LDA gives the (10-10) surface of 2H-SiC (P63mc) (13.4 Å film, hydrogen-capped) an ionization potential (IP) of 4.89 eV.

MACE-MPA-0 (machine-learned potential) gives a (100)-oriented ThFe2CSi surface (Cmcm, no. 63) (d_slab = 5.8 Å) an E_surf of 1.88 J/m².

revPBE+U gives Ge_B (site 1 of 2) in LaB2O4Cl (P-1, no. 2) (on 1 of 8 sublattice sites) a total magnetic moment per cell of 0.999 Bohr magnetons and a highest spin magnetic moment among all atomic sites of 0.333 Bohr magnetons.

r2SCAN+D3(BJ) gives NbMoS2Se2 (P3m1) a unit-cell parameter a of 3.316 Å and a unit-cell parameter c of 25.05 Å.

Experiment gives undoped Cu3TaS4 (P-43m) a band gap of 2.83 eV (powder, optical spectroscopy). r²SCAN predicts that neutral Cu_Ta in sulvanite-type Cu3TaS4 (32-atom host supercell) has a calculated largest spacing between adjacent energy levels near the Fermi level of 1.545 eV and a calculated energy gap between occupied and unoccupied states of 0.000 eV.

WC predicts that InLiO (P4/mmm, no. 123) ((001) biaxial strain ε∥ = -1.5%, ordered-cell indexing) has an electronic density of states near the Fermi level (within about 0.4 eV) of 0.166 states/eV per atom.

GGA-PBE predicts that a (10-10)-oriented Cd3Hg3S3TeSe2 surface (P31m, no. 157) (d_slab = 6.4 Å) (remark: doubtful: it includes the strain energy of another functional's geometry) has an E_surf of 0.18 J/m².

MACE-MPA-0 (machine-learned potential) gives Li2Na5AgO4 (C2/m) a Debye temperature from elastic constants of 316.9 K.

Experimentally, PbS (Fm-3m) has a formation enthalpy of -100 kJ/mol (298 K). GGA-PBEsol predicts that galena (PbS) has a formation energy per atom of -0.55 eV/atom.

LDA gives Bi_Te (site 3 of 8) in TiMo3Te8 (Pm, no. 6) (Bi doping level: 12.5%) an electronic density of states near the Fermi level (within about 0.4 eV) of 0.573 states/eV per atom.

r2SCAN+D3(BJ)-ATM gives Sn2GeS3Se3 (P31m) an atomic volume of 23.9 A^3/atom.

HSE06@PBE gives a (10-10)-oriented 2H-Si surface (H-terminated 9.9 Å slab) an ionization potential (IP) of 4.91 eV.

r²SCAN gives neutral Vac_Se in ordered PbS0.75Se0.25 (R-3m, no. 166) (32-atom host supercell) a highest spin magnetic moment among all atomic sites of 0.000 Bohr magnetons.

LDA gives a (010)-oriented IrPtGeSi surface (P2_1/m, no. 11) (d_slab = 3.6 Å) an electronic density of states near the Fermi level (within about 0.2 eV) of 0.451 states/eV per atom.

HSE06@PBE gives a (11-20)-oriented Li2TaSbO6 surface (R-3, no. 148) (d_slab = 7.8 Å) a calculated E_gap of 3.82 eV.

PBEsol+D3(BJ) gives In5GaSb3As3 (Cm) (remark: doubtful: it includes the strain energy of another functional's geometry) a formation energy per atom of -0.05 eV/atom.

SevenNet-l3i5+D3(BJ) (machine-learned potential) gives neutral Li_i in Sc2Ga2SiO8 (C2/m, no. 12) (39-atom cell, chemical potentials of the pure elements) an energy of formation of -1.87 eV.

GGA-PBE gives a (100)-oriented Si3GeSn2 surface (Imm2, no. 44) (H-terminated 4.1 Å slab) an ionization potential (IP) of 4.78 eV.

MS2 gives neutral Vac_Si (site 1 of 3) in GeSi5 (I-4m2, no. 119) (Ge-rich environment, 30 atoms per supercell) (remark: doubtful: it includes the strain energy of another functional's geometry) an energy of formation of 4.65 eV.

PBE+D3(BJ) predicts that the (11-20) surface of InAl4P5 (R3m) (7.8 Å film) has an EA of 4.42 eV.

MS2 predicts that N_O (site 2 of 3) in ordered Ge0.25Si0.75O2 (C2/m, no. 12) (N doping level: 12.5%) has a total magnetic moment per cell of 1 Bohr magnetons and a highest spin magnetic moment among all atomic sites of 0.309 Bohr magnetons.

GGA-PBE gives HfSnS4 (I-4, no. 82) a unit-cell parameter a of 6.063 Å and a unit-cell parameter c of 10.26 Å.

GGA-PBE predicts that neutral Ge_Si in ordered Si0.5Ge0.5 (Imm2, no. 44) (-1.2% biaxial strain in the (110) plane, 32-atom supercell) has a mean outward NN displacement Δr around the defect of 0.043 Å and a maximum change in position of a host atom of 0.044 Å.

GGA-PBEsol gives ScVSi2S2 (P4mm, no. 99) a unit-cell parameter a of 3.415 Å and a unit-cell parameter c of 7.664 Å.

MACE-MPA-0+D3(BJ) (machine-learned potential) predicts that ordered Al1.5In0.5O3 (Pc, no. 7) has a formation energy per atom of -2.80 eV/atom.

GGA-PBE predicts that a (11-20)-oriented InAl2P3 surface (P3m1, no. 156) (d_slab = 6.0 Å) has an EA of 4.89 eV.

When TiSi2 (Fddd) is measured, the work function is 3.95 eV. GGA-PBEsol predicts that a (001)-oriented C49 TiSi2 surface (d_slab = 5.4 Å) has an E_vac − EF of 4.49 eV.

PET-OMAD-S (machine-learned potential) predicts that a (010)-oriented Hg6SeTe5 surface (Cm, no. 8) (d_slab = 6.8 Å) has an E_surf of 0.17 J/m².

Experiment gives Fe (Im-3m) a mean surface energy of 2.1 J/m² (generally measured just below the melting point). r²SCAN predicts that the (110) surface of bcc Fe (Im-3m) (5.9 Å film) has an E_surf of 2.52 J/m².

r²SCAN gives neutral Vac_Zr in ZrTa2C3 (P-3m1, no. 164) (24-atom host supercell) a mean outward NN displacement Δr around the defect of 0.060 Å and a maximum change in position of a host atom of 0.088 Å.

GGA-PBE gives Si_Ga (site 2 of 2) in InGa2Al3N6 (P1, no. 1) (on 1 of 4 sublattice sites) a unit-cell parameter a of 3.196 Å, a b lattice parameter of 5.193 Å, a unit-cell parameter c of 8.623 Å, an average nearest-neighbor distance at the 4-coordinate dopant site of 1.793 Å and a relative change in mean atomic volume of -0.885 %.

GGA-PBEsol predicts that Cu2TlTe2 (I4/mmm) has an electronic density of states near the Fermi level (within about 0.4 eV) of 0.344 states/eV per atom.